Simulation summary

Compound	Space group	System	measured	Functional	Average volume per atom [A^3/atom]
SnSiGe2	R3m	-	-	PET-MAD-S 1.6 (machine-learned potential)	25.0
InGa4AlN6	#8	ε_[100] = +1%, uniaxial	-	LDA	11.6
C54-titanium disilicide	-	biaxially strained by +3.6% in the (001) plane	unstrained TiSi2 (Fddd): volume 14.14 Å³/atom (diffraction)	PBEsol	14.7
Co5Ru3Si2Ge2	Pmm2	-	-	PET-OMat-S (machine-learned potential)	12.3
ordered ZnS0.5Se0.5	#156	biaxially strained by +1% in the (0001) plane	-	Stillinger-Weber (force field)	21.6
Ba2SnPbO6	#123	-	-	PET-MAD-S 1.6 (machine-learned potential)	15.0
ordered In0.5Ga0.5P0.5Sb0.5	#8	ε_[001] = -1.6%, uniaxial	-	PET-OMat-S (machine-learned potential)	27.9
SiO2 (silicon dioxide)	#141	-	SiO2 (P3221): volume 12.58 Å³/atom (298 K, diffraction)	revPBE	8.9
TiTaAl4	#38	biaxially strained by -1% in the (010) plane	-	PBE	15.9
RuCo4Si10	C2/m	at 4 GPa	-	GFN1-xTB (tight binding)	13.9
Au	C2/m	-	Au (Fm-3m): volume 16.88 Å³/atom (293 K, diffraction)	PET-OMat-S (machine-learned potential)	18.0
Al3B3N5As	P3m1	-	-	rev-vdW-DF2	9.8
Ge3Si3N8	Pm	-	-	PBEsol	11.4
Ag2PdPbO4	#119	-	-	PBEsol	13.4
NaSbO2 (sodium antimonite)	#166	under 4.5 GPa pressure	-	PBE	13.9
SnMoO5	#11	biaxially strained by +1.6% in the (001) plane	-	rev-vdW-DF2	12.9
PtSe	#131	-	-	PBEsol	21.3
In	I4/mmm	-	volume 26.14 Å³/atom (diffraction)	SevenNet-l3i5 (machine-learned potential)	27.7
Ag3Cu3Bi2	Pmm2	+1.5% biaxial strain in the (001) plane	-	PBE	19.2
HfSi (hafnium monosilicide)	#65	-	HfSi (Pnma): volume 16.97 Å³/atom (diffraction)	WC	17.2
In3AsSb2	#44	under 4 GPa pressure	-	PBEsol	30.1
HfGeO4 (hafnium germanate)	#115	-	HfGeO4 (I41/a): volume 10.34 Å³/atom (diffraction)	PBE	10.9
ordered Sn0.5Si0.5C	#186	-	-	PBEsol	13.1
MgGa2Se4 (magnesium gallium selenide)	#121	-	-	PET-OMat-S (machine-learned potential)	26.1
B2 MgSc	-	ε_[110] = -0.8%, uniaxial	-	PBE	23.2
2H-germanium carbide	-	wurtzite starting geometry	-	PET-MAD-S 1.6+D3(BJ) (machine-learned potential)	11.8
InNbP2I2	P2/m	at 1.5 GPa	-	PBE+D3(BJ)	24.9
Co2PdFe	#11	biaxially strained by -1.5% in the (001) plane	-	PBEsol	11.7
ordered Hf0.5Zr0.5C	#166	-	-	PET-OMAD-S (machine-learned potential)	12.5
CuC6	#191	-	-	PBEsol	8.6
MgCdZnO3	#44	-	-	MACE-MPA-0 (machine-learned potential)	13.7
ordered Ga0.5Al0.5P0.25As0.75	#8	-	-	GFN1-xTB (tight binding)	22.5